orthorhombic Sr₄NiPtCu₂P₄ [Imm2, #44], (001)-plane biaxial strain: -2% by PBEsol → mean atomic volume 19.7 Å³ per atom
tetragonal SrPbP [P4/nmm, #129], 1.5 GPa by PBEsol → mean atomic volume 28.1 Å³ per atom
tetragonal MgCdSi₂As₄ [I4̄, #82] by PBEsol → mean atomic volume 23.6 Å³ per atom
orthorhombic BeHg₃Se₂Te₂ [Cmm2, #35] by r2SCAN → mean atomic volume 28.9 Å³ per atom
monoclinic SrZn₂Cl₆ [C2/m, #12] by SevenNet-0+D3(BJ) (machine-learned potential) → mean atomic volume 27.4 Å³ per atom
orthorhombic ZrV₂C₂ [Immm, #71] by PBEsol → mean atomic volume 12.0 Å³ per atom
rhombohedral Sn₄SSeTe₂ [R3̄m, #166], 3 GPa by AM05 → mean atomic volume 26.5 Å³ per atom
rhombohedral BaPdCdGa [R3m, #160], under uniaxial strain of +1% in the [0001] direction by HSE06 → mean atomic volume 27.1 Å³ per atom
TaP [I41md], +0.8% biaxial strain in the (001) plane by vdW-DF2 → mean atomic volume 17.1 Å³ per atom
cubic Cu₃AsS₄ [P4̄3m, #215], 0.5 GPa by SevenNet-0 (machine-learned potential) → mean atomic volume 18.4 Å³ per atom; vs observed: Cu3AsS4 (Pmn21) at ambient pressure: volume 18.46 Å³/atom (diffraction)
tetragonal AgCu₂AsTe₄ [I4̄2m, #121] by r2SCAN → mean atomic volume 28.0 Å³ per atom
LaPtSi [I41md] by PBEsol → mean atomic volume 21.6 Å³ per atom
tetragonal Ni₃Zn [P4/mmm, #123] by MACE-MPA-0 (machine-learned potential) → mean atomic volume 11.5 Å³ per atom
monoclinic SrO₂ [C2/c, #15] by PBEsol → mean atomic volume 14.7 Å³ per atom; vs observed: SrO2 (I4/mmm): volume 13.76 Å³/atom (diffraction)
monoclinic In₂Ga₂SeS₂Te [Cm, #8] by rVV10 → mean atomic volume 27.9 Å³ per atom
orthorhombic WRuRhPt [Pmmm, #47] by HSE06 → mean atomic volume 14.2 Å³ per atom
tetragonal Sr₂MnSeO₆ [I4/m, #87] by PET-OMat-S (machine-learned potential) (remark: not the ground state) → mean atomic volume 12.5 Å³ per atom
hexagonal ZrNi₆P₄ [P6̄m2, #187] by rVV10 → mean atomic volume 12.4 Å³ per atom
gamma-TiCu [P4/nmm, #129] by TM → mean atomic volume 14.0 Å³ per atom; vs observed: volume 14.22 Å³/atom (diffraction)
SrCu3Si2 [P6/mmm] by r2SCAN → mean atomic volume 16.0 Å³ per atom
tetragonal ScZr₃ [P4/mmm, #123] by AM05 → mean atomic volume 22.6 Å³ per atom
trigonal Ba₃PbZr₂O₉ [P3̄m1, #164] by MACE-MPA-0 (machine-learned potential) → mean atomic volume 15.7 Å³ per atom
orthorhombic Cr₂Mn [Cmcm, #63], (010)-plane biaxial strain: +0.8% by HSE06 → mean atomic volume 11.0 Å³ per atom
NiYScSiO6 [R3] by PET-OMat-S (machine-learned potential) → mean atomic volume 10.4 Å³ per atom